As measured, unstrained LaCuGa3 (I4mm) has a band gap of 0 eV (a metal, no gap).
Q: What does DFT (r2SCAN) give for intermetallic LaCuGa3 (I4mm) (-1% strain applied along the [110] axis)?
A: The calculated bandgap is 0.00 eV.

Q: What does PBEsol+DMFT give for intermetallic Ru7Pt (P4/mmm)?
A: The maximum long-time d-shell magnetic moment in the paramagnetic phase is 0.154 μB, the maximum instantaneous local moment of a d shell is 1.594 μB and the quasiparticle mass enhancement factor m*/m_b is 1.211.

Q: What does N12 give for ordered Ba0.5Sr0.25Ca0.25Te (P2/m)?
A: The isotropic aggregate V_S is 1.941 km s⁻¹ and the Debye temperature Θ_D from the average sound velocity is 190.7 K.

Q: What does SevenNet-l3i5 (machine-learned potential) give for intermetallic ScNbNi4Al2 (P-6m2)?
A: The polycrystalline shear modulus in the Voigt-Reuss-Hill approximation is 49.45 GPa, the Young's modulus (Voigt–Reuss–Hill average) is 134.0 GPa, the C11 is 223.0 GPa, the C12 is 134.1 GPa, the C13 is 106.6 GPa and the C33 is 246.7 GPa.

Task: estimate the WC result for intermetallic Nb7Ni (Im-3m) (fixed V7Ni cell).
Answer: total magnetic moment per atom 0.00 μ_B/atom

Q: What does vdW-DF give for Mn2FeSi (manganese iron silicide) (I4/mmm) (remark: doubtful)?
A: The total magnetic moment per atom is 0.50 μ_B/atom.

Q: What does hybrid DFT (HSE06) give for Ir2RhSe8 (P-1)?
A: The D(E) averaged from about 0.4 eV below to about 0.4 eV above E_F is 0.299 states/eV per atom.

Q: What does DFT (LDA) give for ordered MoGe0.75Sn0.25 (Amm2) (P = 1 GPa)?
A: The D(E) averaged from about 0.2 eV below to about 0.2 eV above E_F is 0.795 states/eV per atom.